DFT results

[HSE12s] ordered SbTeSe0.75S0.25 in P1: theoretical energy band gap = 0.00 eV
[hybrid DFT (HSE06)] Fe2Co5Ni in I4/mmm, -1% uniaxial strain along [001]: theoretical energy band gap = 0.00 eV
[SCAN] β-BeO, (100)-plane biaxial strain: +1%: theoretical Eg (direct) = 8.007 eV; vs expt.: unstrained BeO (P63mc): band gap 10.6 eV
[DFT (PBEsol)] Cu5Hg in Cmmm: N(E) within ~0.2 eV of EF = 0.295 states/eV per atom, shear modulus (VRH average) = 43.21 GPa, Hill Young's modulus EH = 118.2 GPa, Poisson's ratio (Hill) = 0.368, speed of sound (longitudinal, polycrystalline) = 4.291 km/s, shear sound speed (polycrystalline) = 1.963 km/s
[hybrid DFT (HSE06)] TaGe (tantalum germanide) in P6_3/mmc (remark: doubtful: it includes the strain energy of another functional's geometry): ΔHf = -0.17 eV atom⁻¹
[PET-OMat-S (machine-learned potential)] ordered AgBS0.5Se1.5 in P1, ordered P1 structure with 42% unlike-atom pairs: energy relative to the C2 ordering with 50% unlike pairs = 2.299 meV per atom
[DFT (r2SCAN)] Fr2CuCl5 (francium copper chloride) in P4/mmm, biaxially strained by +1.5% in the (001) plane, cell otherwise fixed: N(E) within ~0.2 eV of EF = 0.383 states/eV per atom, electron spin polarization in an energy window around EF = 62.26 %, strain energy = 0.616 meV per atom, avg. in-plane stress (+ = tension) = 0.329 GPa
[RS-DDH] C2N2Te2 in P2_12_12_1, pressure: 4 GPa: theoretical energy band gap = 3.03 eV
[GAM] TiAgB (titanium silver boride) in P-3m1: ΔHf = -0.49 eV atom⁻¹
[r2SCAN+D3(BJ)] C6H6S6 in P2_1/c, pressure: 6 GPa (remark: doubtful): mh* (harmonic average over directions) = 1.831 mₑ
[DFT (PBEsol)] Cs2RbRhO6 in Fm-3m, +2% biaxial strain in the (001) plane, other dimensions held: strain energy = 4.183 meV per atom, avg. in-plane stress (+ = tension) = 1.715 GPa
[SevenNet-l3i5 (machine-learned potential)] ordered Ba0.5Sr0.5Al2O4 in P-31m: wavenumber of the lowest-lying optical phonon at the Brillouin zone centre (negative if imaginary) = 80.71 cm⁻¹
[HSEsol] Ta-Nb-Ga compound Ta2NbGa2 in P4/mbm: theoretical energy band gap = 0.00 eV
[GW (G₀W₀@r2SCAN)] Mg2SnZnSe4 (magnesium tin zinc selenide) in C2/m: theoretical energy band gap = 0.63 eV
[ωB97X] Mg2NiPdO6 (magnesium nickel palladium oxide) in R3: theoretical Eg (direct) = 7.923 eV
[DFT (PBEsol)] Ba-Cu-Pd-Zn compound Ba2CuPd3Zn4 in C222, uniaxial strain ∥ [100]: +2%: atomic volume = 20.2 Å³ per atom
[DFT (PBEsol)] Ta-Ti-In compound Ta3Ti3In2 in I4mm: C33 = 177.3 GPa, C44 = 90.70 GPa, Poisson's ratio (Hill) = 0.293, speed of sound (longitudinal, polycrystalline) = 4.607 km/s, shear sound speed (polycrystalline) = 2.492 km/s, Debye temperature ΘD from the average sound velocity = 316.3 K
[DFT (PBEsol)] ScV2B6 (scandium vanadium boride) in P6_3/mmc: N(E) within ~0.4 eV of EF = 0.300 states/eV per atom, shear modulus (VRH average) = 250.9 GPa, Hill Young's modulus EH = 570.1 GPa, maximum phonon frequency at Γ (simulation cell) = 958.6 cm⁻¹, energy relative to the P6/mmm ordering with 50% unlike pairs = -3.481 meV per atom, Poisson's ratio (Hill) = 0.136
[HSE06+D3] SnSe2 (tin selenide) in R-3m, uniaxial strain ∥ [11-20]: +2%: atomic volume = 27.4 Å³ per atom; vs expt.: unstrained SnSe2 (P-3m1): volume 25.74 Å³/atom (diffraction)
[DFT (PBEsol)] Sr-Ba-Bi compound SrBaBi in I4/mmm, constrained to the SrBaSb lattice: N(E) within ~0.2 eV of EF = 0.516 states/eV per atom
[rev-vdW-DF2] SnC2N2Se2 in P-1, at 1 GPa: theoretical Eg (direct) = 2.111 eV
[DFT (PBEsol)] Au-Zn compound Au3Zn in Immm: R at 589 nm = 74.86 %, refractive index n (λ = 589 nm) = 1.228, extinction coefficient at 589 nm = 3.818, refractive index n (λ = 193 nm) = 1.431, extinction coefficient at 193 nm = 1.629
[OFR2] Cu-Ag-Sn compound Cu4Ag3Sn3 in P3m1: R at 589 nm = 81.42 %, refractive index n (λ = 589 nm) = 1.094, extinction coefficient at 589 nm = 4.378, refractive index n (λ = 193 nm) = 0.795, extinction coefficient at 193 nm = 1.664
[MACE-MPA-0 (machine-learned potential)] HfZrO4 in Cmmm, +1.5% shear strain between [100] and [001]: strain energy = 0.932 meV per atom, shear stress = 1.532 GPa